Computed values

With GGA-PBEsol, we obtain for Hf3TiB4 (Cmmm) (at 9 GPa) a density of states within about 0.2 eV of the Fermi level of 0.502 states/eV per atom.
Calculations on a sheet of TiO2 with GGA-PBE yield a mean distance to the nearest neighbour of 1.980 Å, a height between the outermost atoms of 1.933 Å, a lattice constant a of 2.993 Å and a mean distance from the O site to its 3 nearest neighbours of 1.980 Å.
Calculations on NiS (Cmc21) with PET-OMat-S (machine-learned potential) yield an energy of formation of -0.32 eV per atom. Measurements on NiS (millerite, R3m) find a formation enthalpy of -84.9 kJ/mol (298.15 K).
With GGA-PBE, we obtain for Mo1 Re1 Se4 (P-6m2) a density of states within about 0.2 eV of the Fermi level of 0.545 states/eV per atom.
Calculations on WZ InP with GLLB-SC yield a mean electron mass of 0.09 electron masses. Measurements on InP (P63mc) find an electron mass of 0.078 m_e (nanostructure, along c, magneto-photoluminescence up to 29 T).
With GFN1-xTB (tight binding), we obtain for Pt2 Se6 Ti1 (P-3m1) a density of states within about 0.2 eV of the Fermi level of 0.887 states/eV per atom.
With SevenNet-l3i5 (machine-learned potential), we obtain for Pb2ZrSnO6 (P4mm) a lowest optical phonon at the zone centre (negative if imaginary) of -56.85 cm⁻¹.
Calculations on ordered Sc0.6Al0.4N (C2/m) (-1.5% (100) biaxial strain) with r²SCAN yield a volume of 10.0 Å³ per atom.
With GGA-PBE, we obtain for ordered W0.5Mo0.5N (Cc) (-2% (001) biaxial strain) a calculated band gap of 0.00 eV.
Calculations on a 2D slab of Cu1 O1 (in-plane uniaxial ε = +1.2%, ⊥ shortest lattice translation) with revPBE yield a density of states within about 0.2 eV of the Fermi level of 0.441 states/eV per atom.
With LAK, we obtain for ThZn2 (P6/mmm) (+3.6% shear strain between [1-100] and [11-20]) a calculated band gap of 0.00 eV.
Calculations on Cl1 N1 Pt2 (P-4m2) (+0.8% (001) biaxial strain) with GGA-PBEsol yield a lattice constant a of 3.062 Å, a lattice constant c of 6.457 Å, a density of 12.06 g/cm³, a mean distance to the nearest neighbour of 2.122 Å, a shortest distance from N to its first shell of neighbours of 2.009 Å and a longest distance from N to its first shell of neighbours of 2.009 Å.
Calculations on Ge1 Nb3 Sn1 V3 (Pmm2) (uniaxial [010] strain of -1.6%) with GGA-PBE yield a volume of 16.2 Å³ per atom.
With GGA-PBEsol, we obtain for delafossite AgInO2 (R-3m) a lowest optical phonon at the zone centre (negative if imaginary) of 84.17 cm⁻¹.
Calculations on Ba1 O6 Sr1 Ti2 (Amm2) (+1% (001) biaxial strain) with HSE yield a calculated band gap of 3.47 eV. In experiments on Ba0.5Sr0.5TiO3 (alloy, Pm-3m), the optical gap is 3.05 eV (film, spin-coated at 5500 rpm on Si, annealed at 850 C, Tauc plot from reflectance).
Calculations on ordered Ge0.5Si4.5C (Cm) with r²SCAN yield an energy of formation of 0.19 eV per atom.